LDA run on Cs2 F6 Li1 Rh1 [P-3m1, No. 164] finished: volume = 16 Å³/atom
HSEsol run on Ba2 Co1 Ge1 [Cm, No. 8] (remark: doubtful) finished: volume = 38 Å³/atom
mBEEF run on Na1 S2 Sc1 [R-3m, No. 166] finished: volume = 20 Å³/atom
PBEsol run on K2MnI5Br [I4mm] finished: volume = 35 Å³/atom
r2SCAN run on Mo1 P5 Ta2 Ti2 [P-6m2, No. 187] finished: volume = 15 Å³/atom
PBEsol run on TiRuRhAl [Imm2] finished: volume = 14 Å³/atom
PBEsol run on La4 O12 Ti3 [R-3, No. 148], +2.25% biaxial strain parallel to (0001) finished: volume = 12 Å³/atom; vs lab value: unstrained La4 O12 Ti3 (R-3): volume 12.33 Å³/atom (diffraction)
rVV10 run on BBr3 (boron tribromide) [P63/m, No. 176], under 2 GPa finished: volume = 26 Å³/atom; vs lab value: BBr3 (P63/m) at ambient pressure: volume 30.65 Å³/atom (diffraction)
MS1 run on F2 Rb1 [I4/mmm, No. 139] finished: volume = 20 Å³/atom
PET-OMat-S (machine-learned potential) run on Ge1 Ni2 Si1 Y2 [P-6m2, No. 187] finished: volume = 18 Å³/atom
optB88-vdW run on Bi1 Li1 Sr1 [P63/mmc, No. 194] finished: volume = 29 Å³/atom
HSE06 run on Ga3 Ti1 V2 [Cmmm, No. 65], uniaxially strained by -2.4% along [010] finished: volume = 14 Å³/atom
r2SCAN run on PtSi (platinum silicide) [P4/nmm, No. 129] finished: volume = 15 Å³/atom; vs lab value: PtSi (Pnma): volume 14.95 Å³/atom (diffraction)
r2SCAN0 run on Bi1 Ge1 O5 Sb1 [Cm, No. 8], uniaxially strained by +2.4% along [001] finished: volume = 15 Å³/atom
r2SCAN run on Hf1 Pd1 Pt1 Zn1 [F-43m, No. 216] finished: volume = 16 Å³/atom
PBEsol run on Ca1 Se1 Te3 Zn3 [R3m, No. 160], +1.6% biaxial strain parallel to (0001) finished: volume = 30 Å³/atom
HSE06 run on As1 Bi1 Lu2 [R-3m, No. 166] finished: volume = 26 Å³/atom
PET-OMat-S (machine-learned potential) run on Al1 As2 In3 P2 [P3m1, No. 156] finished: volume = 26 Å³/atom
HISS+SOC run on ordered In0.5Al0.5Bi [P-4m2, No. 115] finished: volume = 35 Å³/atom
rVV10 run on Al1 Ga1 In2 S2 Se2 [Pm, No. 6] finished: volume = 26 Å³/atom
TM run on Au4 Rh1 Sc1 [C2/m, No. 12] finished: volume = 17 Å³/atom
PBEsol run on Ir1 Mo1 Nb2 Ru4 [P4/mmm, No. 123] finished: volume = 15 Å³/atom
PET-MAD-S 1.6 (machine-learned potential) run on Al1 Zn1 Zr1 [I4mm, No. 107] finished: volume = 17 Å³/atom
PET-MAD-S 1.6+D3(BJ) (machine-learned potential) run on InTe (indium monotelluride) [R3m, No. 160], -3% biaxial strain parallel to (0001) finished: volume = 34 Å³/atom; vs lab value: unstrained InTe (Fm-3m): volume 29.22 Å³/atom (diffraction)
mBEEF run on TaRuO4 [Cmmm] finished: volume = 11 Å³/atom
SOGGA run on Al2 In1 N4 Sc1 [R-3m, No. 166], under 5 GPa finished: volume = 10 Å³/atom
PBEsol run on ordered Mg0.5Cd0.5Te [P-4m2, No. 115], under 1 GPa finished: volume = 33 Å³/atom
PET-OMAD-S (machine-learned potential) run on Ge4 Mn1 Ti7 [C2/m, No. 12], -0.8% biaxial strain parallel to (001) finished: volume = 15 Å³/atom
r2SCAN run on Re1 V3 [P4/mmm, No. 123] finished: volume = 13 Å³/atom
r2SCAN+D3(BJ)-ATM+SOC run on ZrReSi [P-62m] finished: volume = 16 Å³/atom
rigid-ion Morse (force field) run on ZrGeO4 (zirconium germanate) [Cmmm, No. 65], uniaxially strained by -1.5% along [100] finished: volume = 11 Å³/atom; vs lab value: unstrained ZrGeO4 (I41/a): volume 10.41 Å³/atom (diffraction)
PBEsol run on Mg1 Si1 Sr1 [P42/mmc, No. 131] finished: volume = 29 Å³/atom